First-principles data

At the rVV10 level, monoclinic BiSbS$_3$ in C2/m shows a volume per atom of 26.3 A^3/atom.

According to DFT-PBE, tetragonal lithium indium oxide has a volume per atom of 11.3 A^3/atom.

At the DFT-PBE level, MgCoO2 in Pmn21 (remark: not the ground state) shows a volume per atom of 12.1 A^3/atom.

At the MACE-MPA-0+D3(BJ) (machine-learned potential) level, orthorhombic Ti$_3$SiO$_8$ in Immm shows a volume per atom of 9.8 A^3/atom.

At the DFT-PBEsol level, monoclinic SnSi$_5$C$_6$ in Cm shows a volume per atom of 11.2 A^3/atom.

According to PET-OMAD-S (machine-learned potential), orthorhombic osmium diboride has a volume per atom of 9.0 A^3/atom. Experimentally, OsB2 (Pmmn) has a volume of 9.14 Å³/atom (diffraction).

At the DFT-PBE level, monoclinic Zn$_2$CdGa$_2$GeO$_8$ in Cm shows a volume per atom of 11.7 A^3/atom.

According to PET-MAD-S 1.6 (machine-learned potential), orthorhombic ordered W$_{0.5}$Mo$_{0.5}$Si$_2$ in Cmmm has a volume per atom of 13.3 A^3/atom.

At the PET-OMat-S (machine-learned potential) level, orthorhombic CuPdSn$_8$ in C222 shows a volume per atom of 25.0 A^3/atom.

According to MACE-MPA-0 (machine-learned potential), orthorhombic ordered Sn$_{0.5}$Si$_{0.5}$O$_2$ in Cmmm has a volume per atom of 10.2 A^3/atom.

At the vdW-DF2 level, molybdenum trioxide-II shows a volume per atom of 13.8 A^3/atom. In the lab, MoO3 (Pnma) shows a volume of 12.69 Å³/atom (diffraction).

According to DFT-PBEsol, tetragonal CeRuPO in P4/nmm has a volume per atom of 15.5 A^3/atom.

According to DFT-PBEsol, cubic AgSe$_3$ in Im-3m has a volume per atom of 21.2 A^3/atom.

At the optB86b-vdW level, trigonal SiSSe in P3m1 shows a volume per atom of 19.9 A^3/atom.

According to DFT-PBEsol, rhombohedral cadmium titanate in R32 has a volume per atom of 11.8 A^3/atom. Experiment gives CdTiO3 (Pna21) a volume of 11.03 Å³/atom (diffraction).

At the DFT-PBE level, trigonal barium hafnium sulfide in P3m1 shows a volume per atom of 25.7 A^3/atom.